DFT results

Task: estimate the PBE result for the (010) surface plane of BiSc₂N₃ (bismuth scandium nitride) in Immm, #71 (film thickness 9.6 Å).
Answer: electron affinity χ 2.2 eV

Task: estimate the HSEsol result for a sheet of WMoSe3Te in Pmn21 (1 layer) (remark: doubtful).
Answer: electron affinity χ 3.9 eV

Q: What does LDA give for a two-dimensional crystal of orthorhombic germanium monoselenide (2-layer stack)?
A: The electron affinity χ is 3.7 eV.
Experimentally, GeSe (Pnma) has an electron affinity of 4.27 eV (ionisation energy less the band gap).

Q: What does PBE give for the (11-20) surface plane of ordered In₀.₅Ga₀.₅Sb in P3m1, #156 (film thickness 4.5 Å)?
A: The electron affinity χ is 3.5 eV.

Task: estimate the PBEsol result for the (100) surface plane of β-gallia (film thickness 17.9 Å).
Answer: electron affinity χ 4.8 eV
Experimentally, it has an electron affinity of 4 eV (single crystal, (100) face, photoemission spectroscopy).

Task: estimate the HSE06@PBE result for a two-dimensional crystal of ordered WS₀.₂₅Se₁.₇₅ in Cm, #8 (2-layer stack) (remark: doubtful).
Answer: electron affinity χ 3.2 eV

Task: estimate the PBE+D3(BJ) result for the (110) surface plane of Nowotny–Juza lithium zinc phosphide (film thickness 18.3 Å).
Answer: electron affinity χ 2.9 eV

Task: estimate the PBE result for the (110) surface plane of sphalerite (zinc(II) sulfide) (film thickness 3.9 Å).
Answer: electron affinity χ 3.3 eV
Experimentally, the (110) surface of ZnS (F-43m) has an electron affinity of 3.8 eV ((110) face, photoemission ionisation energy minus band gap).

Q: What does r2SCAN+D4 give for a two-dimensional crystal of anhydrous lithium hydroxide in P4/nmm, #129 (1-layer-thick film)?
A: The electron affinity χ is 0.7 eV.

Q: What does r2SCAN give for the (001) surface plane of scheelite-type lead(II) tungstate (film thickness 9.0 Å)?
A: The electron affinity χ is 3.8 eV.

Task: estimate the LDA result for a sheet of Bi2Sb2S3Te3 in Cm (2 layers).
Answer: electron affinity χ 5.1 eV

Q: What does r2SCAN give for the (11-20) surface plane of ordered GaAs₀.₈Sb₀.₂ in R3m, #160 (film thickness 8.1 Å)?
A: The electron affinity χ is 4.0 eV.

Task: estimate the r2SCAN result for the (010) surface plane of TaNbAsP in Imm2, #44 (film thickness 3.4 Å).
Answer: electron affinity χ 4.8 eV

Q: What does HSE06 give for the (11-20) surface plane of GaAl₂Sb₃ (gallium aluminum antimonide) in P3m1, #156 (film thickness 4.4 Å)?
A: The electron affinity χ is 3.5 eV.

Q: What does optB88-vdW give for a slab model of the (11-20) surface of CaAl₂Si₂ (calcium aluminum silicide) (thickness: approx. 8 Å)?
A: The electron affinity χ is 3.7 eV.

Task: estimate the r2SCAN+rVV10 result for a sheet of BN in P-6m2 (1 layer).
Answer: electron affinity χ 0.9 eV
Experimentally, BN (cubic, F-43m) has an electron affinity of -0.3 eV.

Task: estimate the LDA result for a two-dimensional crystal of ordered In₀.₅Ga₀.₅S (remark: doubtful).
Answer: electron affinity χ 4.9 eV

Q: What does PBEsol give for the (110) surface plane of lithium fluoride (film thickness 9.9 Å)?
A: The electron affinity χ is 1.0 eV.
Experimentally, LiF (Fm-3m) has an electron affinity of 1 eV (nanostructure, 15 nm nanocrystalline film on Si(001), not epitaxial, (e).

Q: What does HSE06@PBE give for a two-dimensional crystal of ordered W₀.₅Mo₀.₅S₂ in Pmma, #51 (2-layer stack)?
A: The electron affinity χ is 3.8 eV.

Task: estimate the HSE06 result for the (110) surface of Al3PN2 in Cmc21 (10.1 Å film).
Answer: electron affinity χ 3.0 eV

Q: What does LDA give for a two-dimensional crystal of germanium(II) iodide in R-3m, #166 (3-layer stack)?
A: The electron affinity χ is 3.9 eV.

Q: What does PBEsol give for the (110) surface plane of zinc-blende Sn₀.₅Ge₀.₅ (H-terminated 8.6 Å slab)?
A: The electron affinity χ is 3.8 eV.

Q: What does PBEsol give for the (100) surface plane of ScAlPAs in Pmn2₁, #31 (film thickness 6.1 Å)?
A: The electron affinity χ is 3.9 eV.

Q: What does HSE06 give for the (010) surface plane of Sc₂TiSiO₇ in Cm, #8 (film thickness 13.0 Å)?
A: The electron affinity χ is 1.7 eV.

Task: estimate the LDA result for a sheet of Al2TeSe.
Answer: electron affinity χ 4.0 eV

Task: estimate the optB88-vdW result for the (100) surface plane of MgHg₃ZnTe₅ (magnesium mercury zinc telluride) in Imm2, #44 (film thickness 6.8 Å).
Answer: electron affinity χ 3.9 eV

Task: estimate the PBEsol result for the (010) surface of GeSiO4 in P21/c (4.4 Å film).
Answer: electron affinity χ 5.6 eV

Task: estimate the revPBE+D3(BJ) result for a sheet of PbSnO2 in P4/nmm (3 layers) (remark: doubtful).
Answer: electron affinity χ 2.6 eV

Q: What does PBEsol give for the (001) surface plane of ordered Hf₀.₅Ti₀.₅O₂ in C2/m, #12 (film thickness 12.9 Å)?
A: The electron affinity χ is 3.6 eV.

Q: What does optB88-vdW give for a slab model of the (001) surface of strontium sulphide (t ≈ 9 Å, outermost Sr atoms replaced with Pb)?
A: The electron affinity χ is 3.4 eV.

Task: estimate the LDA result for the (11-20) surface of Hg5S3Se2 in R3m (8.5 Å film).
Answer: electron affinity χ 4.8 eV

Task: estimate the r2SCAN result for the (100) surface plane of ordered Sc₀.₇₅Ga₀.₂₅N in I4/mmm, #139 (film thickness 6.7 Å).
Answer: electron affinity χ 2.6 eV